Calculated properties

α-ThSi2-type lanthanum disilicide (No. 141) | DFT-r2SCAN | volume 21.8 Å³ per atom
silicon dioxide (No. 20) | PET-MAD-S 1.6 (machine-learned potential) | volume 14.8 Å³ per atom [lab value: volume 15.08 Å³/atom (diffraction)]
Y3As2Bi (No. 164), (0001) plane strained biaxially by -1.6% | OFR2 | volume 25.5 Å³ per atom
Ba2TlNbO6 (barium thallium niobium oxide) (No. 87) | DFT (LDA) | volume 14.5 Å³ per atom